First-principles data

SG4 gives La3Sb2Te [P-3m1, No. 164] (on the lattice of Y3Sb2Te) an electronic DOS in a window of about ±0.2 eV centered on the Fermi energy of 0.322 states/eV per atom.

PBEsol gives CsCdBiCl6 [P312, No. 149] an electron effective mass m* of 1.13 m_0.

PET-OMat-S (machine-learned potential) gives CaLaZnCu [P3m1, No. 156] (remark: without LO-TO splitting) a highest Γ-point phonon frequency of 269 cm-1.

PBEsol predicts that YAlO3 [Imma, No. 74] (-1% uniaxial strain along [100]) has a volume per atom of 10.0 Å³/atom. Experimentally, unstrained YAlO3 (P63/mmc) has a volume of 12.34 Å³/atom (diffraction).

r²SCAN gives ScW [P4/nmm, No. 129] a ρ(300 K) of 21.7 μΩ-cm.

PBEsol predicts that Ni2In-type Zr2Al has a volume per atom of 20.0 Å³/atom.

HISS+SOC gives CsRb5C2O6F2 [Pm, No. 6] a volume per atom of 19.5 Å³/atom.

r²SCAN predicts that HgZnPb2As4 [I-4, No. 82] has a calculated density of 7.176 g/cm3, a nearest-neighbor distance averaged over all atoms of 2.560 Å, an a-axis length of 6.080 Å, a unit-cell parameter c of 12.27 Å and an average distance from the Hg site to its 4 nearest neighbors of 2.644 Å.

PBEsol predicts that Zn5SSe4 [R3m, No. 160] (+1.2% biaxial strain in the (11-20) plane) has a minimum optical phonon frequency ω_min at the Γ point (imaginary modes negative) of 38.06 cm-1.

r²SCAN gives BaPd2P4 [I4/mmm] a basal-plane resistivity due to electron-phonon scattering at room temperature of 40.01 μΩ-cm, a c-axis resistivity due to electron-phonon scattering at room temperature of 82.56 μΩ-cm, an electron-phonon coupling strength λ of 0.380 and a mean free path of electrons at room temperature of 6.950 nm.

HSE12+SOC gives Cd3Zn2Se2Te3 [Imm2, No. 44] an electron effective mass m* of 0.11 m_0.

PBEsol gives SrAu2GaSn [I-4m2, No. 119] a ρ(300 K) of 20.9 μΩ-cm.

PET-OMat-S (machine-learned potential) predicts that Ta2InC [R3m, No. 160] has a volume per atom of 15.8 Å³/atom.

r2SCAN+D3(BJ) gives SiP [R-3m] (+1% biaxial strain in the (0001) plane) a volume per atom of 20.5 Å³/atom. When unstrained SiP (Cmc21) is measured, the volume is 20.64 Å³/atom (293 K, diffraction).

PET-MAD-S 1.6 (machine-learned potential) gives K2GeBr4 [C2/m, No. 12] (-1% biaxial strain in the (001) plane) a volume per atom of 31.4 Å³/atom.

r²SCAN predicts that MnAl2Te4 [I-42m, No. 121] (+2.25% shear strain between [001] and [110]) has a max. Γ phonon freq. (computed cell) of 366.4 cm-1, a highest spin moment of any atom of 4.486 μ_B, a strain energy Es of 0.967 meV atom⁻¹ and a τ of 0.434 GPa.

PET-MAD-S 1.6 (machine-learned potential) gives LiBiF6 [P312, No. 149] (remark: without LO-TO splitting) a highest Γ-point phonon frequency of 545 cm-1.

rVV10 gives In4N3Sb [Pmm2, No. 25] an electronic DOS in a window of about ±0.2 eV centered on the Fermi energy of 0.182 states/eV per atom.

r2SCAN0 gives CdS [P6_3mc, No. 186] (at 10 GPa) a calculated band gap Eg of 3.36 eV. In experiments on CdS (hexagonal (greenockite)) at ambient pressure, the band gap is 2.42 eV (direct).

B1WC gives Al3P2As [Imm2, No. 44] (+1% biaxial strain in the (100) plane) a calculated band gap Eg of 2.12 eV.

PBEsol predicts that Zn2CdC3N6 [C2/m, No. 12] (remark: doubtful) has an orientationally averaged effective hole mass (harmonic average) of 0.828 m_0.

HSE06 predicts that Ge3Sn2S3Se2 [R3m, No. 160] (at 2 GPa) has a volume per atom of 22.5 Å³/atom.

PBEsol gives CaLa2Al2 [Cmmm, No. 65] a K0 of 31 GPa.

PET-OMat-S (machine-learned potential) predicts that Ag2LaZn3 [P6/mmm, No. 191] has a G_VRH of 33.85 GPa, a VRH Young's modulus of 87.93 GPa, an elastic stiffness constant C11 of 116.4 GPa, an elastic stiffness constant C12 of 49.09 GPa, an elastic stiffness constant C13 of 47.33 GPa and an elastic stiffness constant C33 of 136.3 GPa.